Formula	Space group	Case	Method	Remark	Result	measured
tetragonal Ti4CoSn(101)	P4/mcc	thickness t = 4.0 Å	DFT (LDA)	-	work function φ 4.33 eV	-
monoclinic Mg2Pd5Ag5	C2/m	-	DFT (r2SCAN)	-	volume 16.1 Å³ per atom	-
mu-Nb6Ni7(10-11)	-	thickness t = 12.4 Å	vdW-DF2	-	work function φ 4.47 eV	-
rhombohedral Mg4RhAu2Ag(11-20)	R-3m	thickness t = 6.8 Å	DFT-PBEsol	-	work function φ 4.19 eV	-
Sr2AuN	R-3m	-	PET-OMAD-S (machine-learned potential)	-	ΔHf -0.62 eV/atom	-
trigonal Hf2Pt2S3Se5	P3m1	-	r2SCAN0	-	computed largest eigenvalue gap in the neighborhood of the Fermi level 1.580 eV; computed electronic gap between occupied and empty levels 1.580 eV	-
TaNb7C4	Cm	middle pair	r2SCAN+SOC	-	N(E) within ~0.4 eV of EF 0.343 states/eV per atom	-
trigonal Li2BaSrBi2(11-20)	P-3m1	thickness t = 7.4 Å	DFT-PBEsol	-	electron affinity (EA) 3.11 eV	-
monoclinic ZrS3	P21/m	-	r2SCAN+D3(BJ)	-	ΔHf -1.52 eV/atom	formation enthalpy -619.8 kJ/mol (powder, assessed value from Chemical Thermodynamics of Zirconium)
orthorhombic VPd11(010)	Cmmm	thickness t = 11.6 Å	DFT (r2SCAN)	-	work function φ 4.89 eV	-
orthorhombic Ti5MoMn6	Immm	-	DFT (r2SCAN)	-	volume 13.0 Å³ per atom	-
tetragonal FeCoPtNi(100)	I-4m2	thickness t = 5.5 Å	PET-OMat-S (machine-learned potential)	-	surface formation energy 2.26 J m⁻²	-
tetragonal NbSi4C5	I-4m2	B substituting for C (site 2 of 3), 1 out of 25	vdW-DF2	-	N(E) within ~0.4 eV of EF 0.280 states/eV per atom	-
orthorhombic Sc5ZrRh6(010)	Cmmm	thickness t = 20.2 Å	v2-sregTM	-	work function φ 4.01 eV	-
tetragonal Ag4Sn(110)	I4/m	thickness t = 13.8 Å	DFT (r2SCAN)	-	surface formation energy 0.96 J m⁻²	-
orthorhombic KTlAu2I4	I222	-	PET-MAD-S 1.6 (machine-learned potential)	-	volume 38.8 Å³ per atom	-
rhombohedral BaFe2P2O8	R-3	As substituting for P, 1 out of 8	PBEsol+DMFT	-	maximum long-time d-shell magnetic moment in the paramagnetic phase 3.855 Bohr magnetons; maximum instantaneous local moment of a d shell 3.874 Bohr magnetons	-
orthorhombic Sc8Nb12Ge11As	Imm2	-	DFT-PBEsol	-	N(E) within ~0.4 eV of EF 0.542 states/eV per atom	-
tetragonal V8W(100)	I4/mmm	thickness t = 8.9 Å	DFT (r2SCAN)	-	N(E) within ~0.2 eV of EF 1.103 states/eV per atom	-
tetragonal ScMnPt2(100)	I4/mmm	thickness t = 4.1 Å	r2SCAN+rVV10	doubtful: it includes the strain energy of another functional's geometry	surface formation energy 1.85 J m⁻²	-
VNbO4	P2/c	S substituting for O (next to 2 Nb and 1 V), 1 in 16	r2SCAN+rVV10	doubtful: it includes the strain energy of another functional's geometry	substitutional energy 4.14 eV	-
monoclinic Ti4AlSb(110)	C2/m	thickness t = 10.2 Å	DFT-PBEsol	-	work function φ 3.07 eV	-
trigonal Pt9LiAg2	P-3m1	-	vdW-DF3-opt1	-	ΔHf -0.12 eV/atom	-
SrZnO2	Pnma	(100) surface, 14.5 Å film	DFT (r2SCAN)	doubtful: the cells may differ in a second way, such as a distortion that only some of them made, so their differences needn't come from the stated change	electron affinity (EA) 3.83 eV	-